Computed values

Experiment gives CdIn2Te4 (I-4) a volume of 34.10 Å³/atom (diffraction). When defect chalcopyrite CdIn2Te4 is calculated with rVV10, the volume is 36.8 Å³/atom.
Experiment gives BaCrO4 (Pnma) a volume of 15.38 Å³/atom (diffraction). When BaCrO4 [Pnma] is calculated with revPBE, the volume is 16.9 Å³/atom.
Experiment gives SrMoO4 (I41/a) a volume of 14.55 Å³/atom (diffraction). We ran DFT (PBEsol) on tetragonal SrMoO4 and found that its volume is 14.4 Å³/atom.
In the lab, CsGdZnTe3 (Cmcm) shows a volume of 35.98 Å³/atom (153 K, diffraction). When CsGdZnTe3 [Cmcm] is calculated with DFT (PBEsol), the volume is 35.4 Å³/atom.
We ran B3LYP on cubic perovskite TlMnCl3 and found that its volume is 27.0 Å³/atom.
As measured, Th7Rh3 (P63mc) has a volume of 27.40 Å³/atom (diffraction). We ran DFT (PBEsol) on Th7Rh3 [P63mc] and found that its volume is 26.1 Å³/atom.
Experimentally, PdH (Fm-3m) has a volume of 8.52 Å³/atom (diffraction). When PdH [Fm-3m] is calculated with DFT (PBEsol), the volume is 8.4 Å³/atom.
Experimentally, NaNO2 (Imm2) has a volume of 13.92 Å³/atom (diffraction). When NaNO2 [Imm2] is calculated with HSE06+D3, the volume is 12.8 Å³/atom.
Experimentally, Cr3Si (Pm-3n) has a volume of 11.81 Å³/atom (diffraction). When Cr3Si [Pm-3n] is calculated with revPBE, the volume is 11.7 Å³/atom.
Measurements on TaC (Fm-3m) find a volume of 11.04 Å³/atom (diffraction). When cubic TaC is calculated with PET-OMATPES (a learned potential that was trained on r²SCAN), at its own relaxed structure and not DFT's, the volume is 11.1 Å³/atom.
Measurements on GaN (P63mc) find a volume of 11.52 Å³/atom (diffraction). When α-GaN is calculated with vdW-DF3-opt2, the volume is 11.6 Å³/atom.
Measurements on Pr2Te4O11 (C2/c) find a volume of 14.89 Å³/atom (diffraction). When Pr2Te4O11 [C2/c] is calculated with r²SCAN+rVV10, the volume is 15.3 Å³/atom.
When TmPt3 (Pm-3m) is measured, the volume is 16.48 Å³/atom (diffraction). We ran PET-OMat (a learned potential that was trained on PBE), at its own relaxed structure and not DFT's on TmPt3 [Pm-3m] and found that its volume is 17.1 Å³/atom.
Experimentally, Ni2VGa (Fm-3m) has a volume of 12.23 Å³/atom (diffraction). When Ni2VGa [Fm-3m] is calculated with r2SCAN meta-GGA, the volume is 11.9 Å³/atom.
Experimentally, Ni3P (I-4) has a volume of 10.98 Å³/atom (diffraction). We ran optB86b-vdW on Ni3P [I-4] and found that its volume is 10.8 Å³/atom.
In the lab, K2CuIn3Se6 (C2/c) shows a volume of 28.88 Å³/atom (293 K, diffraction). When K2CuIn3Se6 [C2/c] is calculated with rVV10, the volume is 30.2 Å³/atom.
We ran BEEF-vdW on 1T-ZrSe2 [P-3m1] and found that its volume is 28.0 Å³/atom.
Measurements on NaYTe4O10 (P42/nbc) find a volume of 16.82 Å³/atom (298 K, diffraction). When NaYTe4O10 [P42/nbc] is calculated with rev-vdW-DF2, the volume is 16.9 Å³/atom.
Experimentally, Ba3Gd2P4S16 (Pbcn) has a volume of 24.87 Å³/atom (293 K, diffraction). When Ba3Gd2P4S16 [Pbcn] is calculated with revPBE, the volume is 27.6 Å³/atom.
In experiments on Ba4B11O20F (Cmc21), the volume is 12.04 Å³/atom (296 K, diffraction). We ran revPBE+D3 on Ba4B11O20F [Cmc21] and found that its volume is 12.3 Å³/atom.
In experiments on CoS2 (Pa-3), the volume is 14.16 Å³/atom (295 K, diffraction). We ran vdW-DF-cx on CoS2 [Pa-3] and found that its volume is 13.4 Å³/atom.
As measured, CdP4 (P21/c) has a volume of 20.67 Å³/atom (diffraction). When CdP4 [P21/c] is calculated with OFR2, the volume is 20.3 Å³/atom.
Measurements on Cu2CdSiS4 (Pmn21) find a volume of 19.24 Å³/atom (diffraction). We ran HSE06 hybrid DFT on Cu2CdSiS4 [Pmn21] and found that its volume is 19.5 Å³/atom.
When Heusler Pd2HfAl is calculated with LAK, the volume is 16.9 Å³/atom.